{"compound": "MgZn4SeTe4", "space_group": "Imm2", "method": "PET-OMat-S (machine-learned potential)", "lowest optical phonon at the zone centre (negative if imaginary) [cm⁻¹]": 37.25, "mean lattice thermal conductivity at 300 K [W/(m K)]": 7.346, "mean lattice thermal conductivity at 300 K with a single isotope of each element [W/(m K)]": 7.550}
{"compound": "BaAu2Ga2", "space_group": "I4/mmm", "system": "+2.25% uniaxial strain along [001]", "method": "mBEEF", "density of states within about 0.2 eV of the Fermi level [states/eV per atom]": 0.516, "energy relative to the unstrained cell [meV/atom]": 2.305, "uniaxial stress, positive in tension [GPa]": 1.143}
{"compound": "In3SbTe2", "space_group": "I4/mmm", "method": "DFT (PBEsol)", "formation energy [eV/atom]": -0.21}
{"compound": "zinc-blende CdSe", "space_group": "F-43m", "method": "vdW-DF2", "volume [Å³/atom]": 32.3, "measured": "CdSe (P63mc): volume 28.05 Å³/atom (diffraction)"}
{"compound": "CdMgSSe", "space_group": "Pmm2", "method": "GW (G0W0@r2SCAN)", "computed smallest direct gap [eV]": 3.045}
{"compound": "CdGaAsSe", "space_group": "R3m", "system": "on the lattice of CdInAsSe", "method": "PET-OMat-S (machine-learned potential)", "lowest optical phonon at the zone centre (negative if imaginary) [cm⁻¹]": 49.89}
{"compound": "TiRu2NiAl2", "space_group": "Cmmm", "system": "in the TiRu2RhAl2 lattice", "method": "r2SCAN meta-GGA", "density of states within about 0.2 eV of the Fermi level [states/eV per atom]": 0.238}
{"compound": "Mn3GaN", "space_group": "Pm-3m", "method": "BEEF-vdW", "remark": "doubtful: the cells may be in different spin or electronic states, so their differences needn't come from the stated change", "volume [Å³/atom]": 10.8, "measured": "volume 11.85 Å³/atom (diffraction)"}